Calculations on the (11-20) surface plane of ilmenite TiNiO3 [R-3, rhombohedral] (slab thickness = 7.5 Å) with LDA+U (remark: not the ground state) yield a max. atomic spin moment ms of 1.742 Bohr magnetons.
With PET-MAD-S 1.6 (machine-learned potential), we obtain for tetragonal Sn4PtPd [P4/mmm, tetragonal] an elastic-constant Debye temperature TD of 175.6 K.
Calculations on the (11-20) surface plane of trigonal InCuPd2 [P3m1, trigonal] (slab thickness = 7.3 Å) with DFT-PBEsol yield a work function Φ of 4.43 eV.
With HSE12, we obtain for 1T-ZrTe2 a density of electronic states g(E) within roughly 0.4 eV on either side of the Fermi level of 0.126 states/eV per atom.
With HSEsol, we obtain for monoclinic HgSn2Pb3Te6 [Pm, monoclinic] a density of electronic states g(E) within roughly 0.4 eV on either side of the Fermi level of 0.095 states/eV per atom.
As measured, BiPbO2Cl (alloy, I4/mmm) has a band gap of 2.55 eV (optical absorption edge). Calculations on monoclinic BiPbO2Cl [P21/m, monoclinic] with DFT-r2SCAN yield a theoretical width of the largest electronic gap close to EF of 2.570 eV and a theoretical E_gap (HOMO-LUMO) of 2.570 eV.
With DFT-r2SCAN, we obtain for triclinic Pt5NiPd2Fe2 [P1, triclinic] a Pt–neighbour distance averaged over the 12 closest atoms of 2.735 Å.
Calculations on tetragonal YLaBC2 [I4mm, tetragonal] with DFT-PBEsol yield a frequency of the lowest Γ-point optical mode (negative values denote imaginary frequencies) of 114.3 cm-1.